{"formula": "yttrium niobium oxide (YNbO4)", "sg": "No. 13", "case": "(001) slab, 5.3 Å thick", "xc": "PBE", "E_vac − E_VBM [eV]": 6.98}
{"formula": "Au2Ag7InSn2", "sg": "Amm2", "xc": "PBE", "density of states within about 0.4 eV of the Fermi energy [states/eV per atom]": 0.286}
{"formula": "copper oxide (CuO)", "sg": "No. 131", "xc": "PBE", "formation energy per atom [eV atom⁻¹]": -0.54, "measured": "CuO (tenorite, C2/c): formation enthalpy = -157.3 kJ/mol (298 K)"}
{"formula": "Al2PAs(11-20) slab", "sg": "No. 156", "case": "9.8 Å thick", "xc": "r²SCAN", "computed E_gap [eV]": 2.04}
{"formula": "Li2BrCl", "sg": "No. 123", "xc": "PBEsol", "highest Γ-point phonon frequency of the simulation cell [1/cm]": 277.3, "E_mix (ref. LiCl and LiBr, both Fm-3m) [meV atom⁻¹]": 15.40}
{"formula": "hafnium zirconium nitride (HfZr2N3)", "sg": "No. 12", "xc": "r²SCAN", "density of states within about 0.4 eV of the Fermi energy [states/eV per atom]": 0.304}
{"formula": "Te", "case": "(10-11)-oriented film, approximately 10 Å thick, with Se on the outermost Te sites", "xc": "HSE06+D3(BJ)", "remark": "doubtful: the step to a band edge, which was taken from another method's bands, may not hold here", "E_vac − E_VBM [eV]": 5.38}
{"formula": "Sc3Ga2N5", "sg": "C2/m", "case": "(100) surface, 13.5 Å film", "xc": "PW91", "remark": "doubtful: it includes the strain energy of another functional's geometry", "γ_surf [J/m²]": 2.67}
{"formula": "L12 AgAu3", "sg": "Pm-3m", "xc": "EAM (force field)", "bulk modulus [GPa]": 156}
{"formula": "yttrium thallium phosphide (Y3TlP4)", "sg": "No. 221", "case": "v_P (q = 0) center (next to 6 Y), periodic cell with 32 atoms", "xc": "revTPSS", "density of states within about 0.4 eV of the Fermi energy [states/eV per atom]": 0.318}
{"formula": "LaSi2NbO8", "sg": "No. 119", "xc": "SevenNet-l3i5 (machine-learned potential)", "elastic constant C44 [GPa]": 38.47}
{"formula": "ScNb", "sg": "P-6m2", "xc": "PBEsol", "density of states within about 0.2 eV of the Fermi energy [states/eV per atom]": 1.156, "mean magnitude of the group velocity on the Fermi surface [10⁵ m/s]": 2.915}
{"formula": "Nb-W compound NbW", "sg": "No. 67", "case": "(010) slab, 6.9 Å thick", "xc": "WC", "work function φ [eV]": 4.76}
{"formula": "Ge3Si3N8", "sg": "No. 146", "case": "v_Ge (q = 0) center, periodic cell with 28 atoms", "xc": "PBEsol", "total spin magnetic moment of the cell [Bohr magnetons]": 4}
{"formula": "Ti4Si3Ge", "sg": "No. 69", "case": "v_Si (q = 0) center (next to 2 Ge, 2 Si and 8 Ti), periodic cell with 32 atoms", "xc": "r²SCAN", "density of states within about 0.4 eV of the Fermi energy [states/eV per atom]": 0.641}
{"formula": "Mn-Fe-Ni compound MnFeNi", "sg": "No. 156", "xc": "PBEsol", "volume [Å3/atom]": 10.2}
{"formula": "gold mercury sulfide (AuHg3S2)", "sg": "No. 51", "xc": "LDA", "remark": "doubtful: it includes the strain energy of another functional's geometry", "formation energy per atom [eV atom⁻¹]": -0.01}
{"formula": "manganese nickel chloride (MnNi2Cl6)", "sg": "No. 12", "xc": "rev-vdW-DF2", "mean interlayer d-spacing [angstrom]": 5.726}
{"formula": "InP", "case": "(110) film, about 10 Å thick, with N for the outermost P", "xc": "PBEsol", "mean distance to the closest neighbouring atom [angstrom]": 2.326, "thickness t measured between outermost atomic centres [angstrom]": 7.439, "d_NN between a substituted site and the rest of the film [angstrom]": 2.143}
{"formula": "β-GaS", "sg": "No. 194", "case": "2D slab, 4-layer stack", "xc": "HSE06@PBE", "computed direct band gap [eV]": 2.728, "measured": "bulk GaS (P63/mmc): smallest direct gap = 2.79 eV (powder, diffuse reflectance)"}
{"formula": "WC-type NbN", "sg": "P-6m2", "case": "neutral N vacancy, 36-atom cell, Nb-rich", "xc": "PET-OMat-S (machine-learned potential)", "E_form [eV]": 1.30}
{"formula": "diamond cubic Si", "case": "v_Si (q = 0) center, 32-atom supercell, elemental reference states", "xc": "PBE", "E_form [eV]": 3.75, "measured": "Si (Fd-3m): vacancy formation energy = 3.6 eV (EPR)"}
{"formula": "Hf3SSe5", "sg": "No. 8", "case": "2D slab, 1 monolayer", "xc": "PBE+D3(BJ)", "cleavage energy E_cl [J/m²]": 0.42}
{"formula": "titanium iridium silicide (TiIrSi2)", "sg": "No. 11", "case": "(010) slab, 6.0 Å thick", "xc": "PBEsol", "γ_surf [J/m²]": 1.65}
{"formula": "Fe-Co compound Fe3Co", "sg": "No. 51", "xc": "PBEsol", "cell length a [angstrom]": 3.958, "b [angstrom]": 2.792, "length of lattice vector c [angstrom]": 7.941, "mass per unit volume [g/cm^3]": 8.569, "mean distance to the closest neighbouring atom [angstrom]": 2.421, "shortest interatomic distance d_min [angstrom]": 2.420}
{"formula": "rutile TiO2", "sg": "P42/mnm", "case": "(110) surface, 6.5 Å film", "xc": "r2SCANh", "E_vac − E_VBM [eV]": 8.39, "measured": "ionisation energy = 8 eV ((110) face)"}
{"formula": "Ga3AsSb2", "sg": "No. 156", "case": "Ga_As (q = 0) center, 24-atom supercell, elemental reference states", "xc": "PET-OMAD-S (machine-learned potential)", "E_form [eV]": 1.44}
{"formula": "rutile-type SiO2", "case": "v_Si (q = 0) center, periodic cell with 24 atoms", "xc": "PBEsol", "remark": "doubtful: the moment doesn't fit the electron count, so bands are partly filled on this k-mesh", "total spin magnetic moment of the cell [Bohr magnetons]": 3.071, "highest spin moment of any atom [Bohr magnetons]": 0.453}
{"formula": "Cu2Sb-type MnAlGe", "sg": "No. 129", "case": "Mg_Mn center, Mg doping level: 12.5%", "xc": "PBE", "density of states within about 0.4 eV of the Fermi energy [states/eV per atom]": 0.447, "spin polarization near the Fermi level [%]": -13.13, "total spin magnetic moment of the cell [Bohr magnetons]": 14.07, "highest spin moment of any atom [Bohr magnetons]": 2.149}
{"formula": "tin silicide (Sn3Si5)", "sg": "No. 215", "xc": "GFN1-xTB (tight binding)", "volume [Å3/atom]": 25.6}
{"formula": "cadmium zinc telluride (CdZn2Te3)", "sg": "No. 8", "xc": "PBE", "cell length a [angstrom]": 16.61, "b [angstrom]": 4.462, "length of lattice vector c [angstrom]": 10.68}
{"formula": "platinum gallium aluminum phosphide (Pt10GaAlP2)", "sg": "No. 47", "case": "Al_Pt (q = 0) center (site 4 of 4), 28-atom supercell, elemental reference states", "xc": "PBE", "remark": "doubtful: it includes the strain energy of another functional's geometry", "E_form [eV]": 0.06}